Computed values

formula & symmetry & system & lab value & method & remark & highest Γ-point phonon frequency [cm-1] \\
\hline
K2TeCl3Br3 & R3m & - & - & GGA-PBEsol & without LO-TO splitting & 261 \\
TaPV2O10 & Pm & - & - & CHGNet 0.3.0 (machine-learned potential) & doubtful: it relaxed to a cell whose proportions differ from the given one's by over 8%; without LO-TO splitting & 1241 \\
carbon & - & two-dimensional (2D) nanosheet, in-plane uniaxial ε = -1%, ⊥ shortest lattice translation & - & AIREBO (force field) & without LO-TO splitting & 1850 \\
rhombohedral magnesium silicon arsenide & R$\bar{3}$m, #166 & - & - & GGA-PBEsol & without LO-TO splitting & 256 \\
3C-silicon carbide & F$\bar{4}$3m, #216 & -3% biaxial strain parallel to (001) & unstrained SiC (3C (zinc blende), F-43m): highest zone-centre phonon 797.5 cm⁻¹ (292 K, FTIR reflectance) & MACE-MPA-0+D3(BJ) (machine-learned potential) & without LO-TO splitting & 792 \\
GeHf2C2Sn & P3m1 & - & - & PET-MAD-S 1.6 (machine-learned potential) & without LO-TO splitting & 678 \\
trigonal Sc$_2$InN$_3$ & P$\bar{3}$m1, #164 & - & - & LDA & without LO-TO splitting & 630 \\
cubic magnesium sulfide & Fm$\bar{3}$m, #225 & with the lattice vectors of MgSe & unstrained MgS (Fm-3m): highest zone-centre phonon 240 cm⁻¹ (infrared spectroscopy) & GGA-PBE & without LO-TO splitting & 105 \\